Formula  Space group  Case  Functional  Remark  Result  measured
Mg3NiO4  #221  -  r2SCAN  -  lattice constant a 4.181 Å; density 4.443 g/cm³; mean distance to the nearest neighbour 2.091 Å  -
Mn3Al  #139  on the lattice of Mn3Ga  PBEsol  -  net magnetic moment 0.4 μB/atom  -
In2Si2O7  C2/m  -2% biaxial strain in the (001) plane  PET-MAD-S 1.6 (machine-learned potential)  -  volume 12 Å³/atom  unstrained In2Si2O7 (C2/m): volume = 11.89 Å³/atom (300 K, diffraction)
KInOSe  #25  -  MACE-MPA-0 (machine-learned potential)  -  lowest optical phonon at the zone centre (negative if imaginary) 31.08 cm⁻¹  -
BaTiO3  #38  +2.4% biaxial strain in the (001) plane  rigid-ion Morse (force field)  doubtful  volume 13 Å³/atom  unstrained BaTiO3 (Amm2): volume = 12.87 Å³/atom (diffraction)
MoReS4  #187  -  r2SCAN  doubtful: it includes the strain energy of another functional's geometry  formation energy -0.6 eV/atom  -
MgGe2Sn3O6  #99  -  rev-vdW-DF2  -  formation energy -1.5 eV/atom  -
Sb  #225  -  LDA  -  density of states within about 0.2 eV of the Fermi level 0.680 states/eV per atom; mean Fermi velocity 14.13 10⁵ m/s  -
B20 RuGe  #198  -  BLYP  -  formation energy -0.1 eV/atom  -
WPI  -  2D sheet, on the lattice of WPBr  HSE06  doubtful: the step to a band edge, which was taken from another method's bands, may not hold here  electron affinity 5.8 eV  -
ordered Zn0.5Mg0.5GaGe  #156  -  PBEsol  -  density of states within about 0.2 eV of the Fermi level 0.334 states/eV per atom  -
HfSnGe4Si2O16  #12  +3% shear strain between [001] and [010]  HSE06@PBE  -  calculated band gap 4.0 eV  -